DFT results

[r²SCAN+rVV10] Co3Ag3Sb4 (space group Pm), without spin polarization: volume = 17.8 Å³ per atom
[r²SCAN] La12TiCo6 (space group Cm): volume = 27.6 Å³ per atom
[r²SCAN] andalusite (Al2SiO5): volume = 10.7 Å³ per atom [experiment: volume 10.71 Å³/atom (295 K, diffraction)]
[r²SCAN+U] BaNi2Cl6 (space group P2_1/c): volume = 24.7 Å³ per atom
[r²SCAN] CoMnO2 (space group Pmn2_1): volume = 12.7 Å³ per atom
[r²SCAN] Cr3Fe3Si2P (space group P-62m): volume = 12.0 Å³ per atom
[r²SCAN] Ca3SiSe5 (space group Pmn2_1): volume = 27.9 Å³ per atom
[r²SCAN] Si3O4 (space group P4/nmm): volume = 18.6 Å³ per atom
[r²SCAN] Cu2NbO3 (space group P2/c): volume = 11.9 Å³ per atom
[r²SCAN] Mn3Ga2Ge (space group Amm2): volume = 16.2 Å³ per atom
[r²SCAN+rVV10] Th2GeTe (space group R-3m): volume = 29.9 Å³ per atom
[r²SCAN] B2 ScAl (space group Pm-3m): volume = 19.1 Å³ per atom